Simulation summary

r²SCAN gives PtPd2Mg (space group P4/mmm) a density of states within about 0.2 eV of the Fermi level of 0.890 states/eV per atom, a mean Fermi velocity of 3.631 10⁵ m/s, a shear modulus (Hill average) of 54.14 GPa, a Young's modulus (Hill average) of 146.3 GPa, an elastic constant C11 of 204.2 GPa and an elastic constant C12 of 136.0 GPa.
Experimentally, unstrained BN (F-43m) has a volume of 5.91 Å³/atom (diffraction). r2SCAN+rVV10 predicts that rhombohedral boron nitride ((0001) in-plane biaxial strain of +2%) has a volume of 9.1 Å³/atom.
evGW@r2SCAN predicts that SnSi4O9 (space group #5) has a calculated band gap of 6.15 eV.
evGW@r2SCAN predicts that CsKRb2Mg4P4 (space group #107) ((100) in-plane biaxial strain of -1%) has a calculated band gap of 3.00 eV.